Calculated properties

[DFT-PBE] HfSnO4 (space group P2_1/m), (010) surface, 3.4 Å thick (remark: doubtful: it includes the strain energy of another functional's geometry): E_surf = 0.90 J/m2
[DFT-PBE] zirconium titanate (ZrTiO4) (space group Pnc2), neutral Zr vacancy, calculated in a cell of 24 atoms: calculated maximum bandgap in the neighbourhood of the Fermi energy = 2.248 eV, calculated occupied-unoccupied gap = 0.087 eV; vs expt.: undoped ZrTiO4 (alloy, Pbcn): band gap = 3.65 eV (diffuse reflectance at room temperature)
[DFT-PBEsol] Na3PN2O6 (space group Imm2), (010) surface, 15.7 Å thick: ionization energy = 5.23 eV
[DFT-PBE] SnSiGe2 (space group I-42d), (110) surface, 8.3 Å film, hydrogen-capped: ionization energy = 4.59 eV